Simulation summary

DFT (PBE) predicts that the (10-10) surface of Rb2SnF6 in P-3m1 (16.1 Å film) has a surface energy of 0.16 J/m².

DFT (PBE) gives Se substituting for P in Na2Re2AsP in P4mm (under +3% of biaxial strain in the (001) plane, 1 in 4) a lattice constant a of 4.085 Å, a lattice constant c of 7.060 Å, a mean distance from the doped site to its 4 nearest neighbours of 2.549 Å and a change in volume per atom of 0.393 %.

AM05 gives cubic LiCuTi4S8 (lithium copper titanium sulfide) in F-43m a volume of 17.7 Å³ per atom.

r²SCAN+D3(BJ) predicts that a Bi_{Se} center in tetragonal dipotassium selenide in I4/mmm (under +1.5% of biaxial strain in the (001) plane, 1 in 8) has a net spin moment of the cell of 1 μB and a largest spin moment on one atom of 0.347 μB.

DFT (PBEsol) predicts that B substituting for C in rock-salt NbC in Fm-3m (1 in 16) has a substitution energy of 0.19 eV.

MACE-MPA-0 (machine-learned potential) gives a Sn_{Al} center (site 2 of 2) in triclinic InGaAl2Sb4 (indium gallium aluminum antimonide) in P1 (1 in 8) a substitution energy of 0.56 eV.

r2SCAN meta-GGA predicts that a Cl_{Se} center (6-fold site) in monoclinic Gd4TiO4Se4 in C2/m (25% Cl) (remark: doubtful) has a net spin moment of the cell of 29 μB.

revPBE gives L1₂-ordered AgPt3 a volume of 16.2 Å³ per atom. Measurements on AgPt3 (Pm-3m) find a volume of 14.83 Å³/atom (diffraction).

PBE+D3 gives Al2Ga2As3Sb in Pmm2 (remark: doubtful) a hole mass (harmonic mean over directions) of 0.131 m_e.

DFT (PBEsol) predicts that a monoclinic Ru2SnSeS2(010) slab in Pc (12.0 Å film) has a surface energy of 1.14 J/m².

PBE+D3(BJ) predicts that a V_{W}⁰ center (next to 3 S and 3 Se) in trigonal W2SSe3 in P3m1 (24-atom cell) (remark: doubtful) has a net spin moment of the cell of 0.375 μB and a largest spin moment on one atom of 0.059 μB.

DFT (PBEsol) predicts that L10 PdNi has a lowest optical phonon at the zone centre (negative if imaginary) of 194.5 cm⁻¹.

DFT (PBE) gives the (111) surface of diamond cubic Si in Fd-3m (12.6 Å film, hydrogen-capped) an ionization energy of 4.82 eV.

MACE-MPA-0 (machine-learned potential) predicts that a C_{i}⁰ center in trigonal Nb6CN2 in P-3m1 (36-atom cell, from the pure elements) has a formation energy of -0.63 eV.

r²SCAN+D3(BJ) predicts that a two-dimensional crystal of hexagonal In2TeSe in P63mc (1 layer) has a cleavage energy of 0.25 J/m².

PET-OMat-S (machine-learned potential) predicts that orthorhombic SiC7 in Amm2 has a volume of 7.0 Å³ per atom.

r2SCAN meta-GGA predicts that a (010)-oriented surface of orthorhombic ZrTiNiSi3 (zirconium titanium nickel silicide) in Amm2 (3.7 Å film) has a work function of 4.23 eV.

PBE+D3(BJ) gives a (10-11)-oriented surface of hexagonal LaCu2 intermetallic in P6/mmm (10.5 Å film) a work function of 2.55 eV.

DFT (PBEsol) predicts that a (11-20)-oriented surface of hexagonal La2Ni2I (lanthanum nickel iodide) in P-6m2 (6.1 Å film) has a mean distance to the nearest neighbour of 2.750 Å, a distance between the film's outermost nuclei of 4.225 Å and a shortest distance between two atoms of 2.300 Å.

r2SCAN meta-GGA gives a two-dimensional crystal of monoclinic Sn2PtSSe5 in Cm (2 layers) (remark: doubtful) an electron effective mass of 0.67 electron masses.

DFT (PBE) predicts that monoclinic Sc4O3Se2S in C2 has a longitudinal speed of sound in a polycrystal of 6.049 km/s, a transverse speed of sound in a polycrystal of 2.889 km/s and an elastic Debye temperature of 376.4 K.

optB88-vdW gives a two-dimensional crystal of monoclinic NbS2Cl2 in C2/m (1 layer) an ionization energy of 5.69 eV.

DFT (PBEsol) predicts that a neutral Ba vacancy (site 1 of 2) in 4H-BaRuO3 in P63/mmc (40-atom cell, from the pure elements) has a formation energy of 5.62 eV.

r²SCAN+D3(BJ) gives B substituting for C (site 3 of 4) in Zr2Ta5C7 in C2/m (1 in 21) (remark: doubtful: it includes the strain energy of another functional's geometry) a substitution energy of 0.03 eV.